First-principles data

| compound | symmetry | case | functional | remark | result | measured |
|---|---|---|---|---|---|---|
| Zn₂CdHgS₄ | P4̄2m | - | HSE06@PBE | - | computed band gap 1.88 eV | - |
| CaTiO₂Te | P4/mmm | - | PBE | without LO-TO splitting | top optical phonon 356 cm⁻¹ | - |
| ordered Cd₀.₅Zn₀.₅Se | Pmc2₁ | cell parameters taken from CdZnS₂ | Stillinger-Weber (force field) | - | shear modulus (Hill average) 38.91 GPa; Young's modulus (Hill average) 103.2 GPa; Poisson's ratio (Hill average) 0.326; longitudinal speed of sound in a polycrystal 4.896 km/s; transverse speed of sound in a polycrystal 2.488 km/s; elastic Debye temperature 295.5 K | - |
| Al₃PAs₂ | P3m1 | [112̄0]–[0001] shear strain: +1.5% | GW (G0W0@PBE) | - | computed band gap 1.95 eV | - |
| TiMo₃N₄ | P2/m | -0.8% (100) biaxial strain | r²SCAN | - | volume 9.8 Å³ per atom | - |
| WC | R3m | - | PET-OMAD-S (machine-learned potential) | doubtful: it includes the strain energy of another functional's geometry | energy of formation 0.00 eV per atom | WC (P-6m2): formation enthalpy -8.9 kcal/mol (298 K) |
| K2Ag4Fe2O5 | P21/c | - | PBE+U | - | largest spin moment on one atom 3.680 μB | - |
| Zn6S3SeTe2 | P3m1 | +1.6% biaxial strain in the (0001) plane, other dimensions held | PBEsol | - | hole mass (harmonic mean over directions) 0.288 m_e; energy relative to the unstrained cell 4.515 meV/atom; mean in-plane stress, positive in tension 2.182 GPa | - |
| GaAl2N3 | Cm | Cm order with 44% unlike pairs | PBE | - | energy of formation -1.06 eV per atom | - |
| ordered Mg₀.₅Hg₀.₅S | R3m | - | r2SCAN+rVV10 | - | computed band gap 0.74 eV | - |
| high tridymite (SiO₂) | - | -2.4% axial strain in the [112̄0] direction | PBE0@PBE | - | computed band gap 7.90 eV | unstrained SiO2 (quartz, P3121): band gap 9.0 eV (approximate) |
| Cs2CaV4O12 | P4/mmm | - | PBEsol | - | volume 17.4 Å³ per atom | - |
| Ca3P2O8 | R-3m | - | PBE0@PBE | - | computed smallest direct gap 8.379 eV | - |
| Co₃PdFe₂ | P3m1 | - | r²SCAN | - | net moment 1.88 μB per atom | - |
| KCuTeN₂ | P4̄m2 | - | PBE | - | density 4.321 g/cm³; mean distance to the nearest neighbour 2.358 Å; lattice constant a 4.022 Å; lattice constant c 6.137 Å; mean distance from the Te site to its 4 nearest neighbours 2.213 Å | - |
| NaLaSn2O6 | Fm-3m | - | revPBE | doubtful: it includes the strain energy of another functional's geometry | energy of formation -1.78 eV per atom | - |
| Fe₂CoNi | Cm | - | PBE | - | net moment 1.85 μB per atom | - |
| Sr2N | R-3m | - | PBEsol | - | volume 28.6 Å³ per atom | - |
| ordered Sb₂Se₀.₅Te₂.₅ | P1 | - | PBE+D3(BJ) | doubtful: it relaxed to a cell whose proportions differ from the given one's by over 8% | lowest optical phonon at the zone centre (negative if imaginary) 36.95 cm⁻¹ | - |
| ZnTe | - | - | PBE | doubtful | mean electronic relative permittivity 9.071 | electronic permittivity 7.28 (sphalerite) |
| PdCo2 | P-6m2 | - | MACE-MPA-0 (machine-learned potential) | - | volume 12.6 Å³ per atom | - |
| Hf₂GeO₆ | P3̄m1 | - | r²SCAN | - | volume 10.2 Å³ per atom | - |
| Mg₂TiSiO₆ | R3 | at 9 GPa | PBE | - | change in volume -4.614 % | - |
| LiBiSn₂O₆ | R3 | at 2 GPa | PBEsol | - | mean electron mass 0.93 electron masses | - |
| ordered In₀.₂₅Ga₀.₇₅Te | P3m1 | cell parameters taken from InGa₃Se₄ | HSE06 | doubtful: the step to a band edge, which was taken from another method's bands, may not hold here | computed smallest direct gap 2.165 eV | - |
| LiAuGa2 | Fm-3m | - | PBEsol | - | energy of formation -0.35 eV per atom | - |
| HfZrMoN3 | P3m1 | - | LDA | doubtful: it includes the strain energy of another functional's geometry | energy of formation -1.60 eV per atom | - |
| beta-LiPb | - | - | PET-MAD-S 1.6 (machine-learned potential) | - | volume 22.3 Å³ per atom | volume 21.84 Å³/atom (diffraction) |
| TaVWN₃ | Amm2 | -1.2% axial strain in the [001] direction | r²SCAN | - | density of states within about 0.2 eV of the Fermi level 0.405 states/eV per atom; energy relative to the unstrained cell 2.667 meV/atom; uniaxial stress, positive in tension -7.129 GPa | - |
| Pb₂SnTiS₆ | Amm2 | - | PBEsol | doubtful | hole mass (harmonic mean over directions) 1.441 m_e | - |
| Sr₂CuO₃ | Immm | - | PET-OMat-S (machine-learned potential) | - | volume 14.9 Å³ per atom | volume 14.54 Å³/atom (diffraction) |
| alpha-Ti | - | +2.25% axial strain along [0001] at fixed cross-section | PBE | - | density of states within about 0.2 eV of the Fermi level 1.139 states/eV per atom; mean Fermi velocity 2.610 10⁵ m/s; energy relative to the unstrained cell 5.038 meV/atom; uniaxial stress, positive in tension 4.150 GPa | - |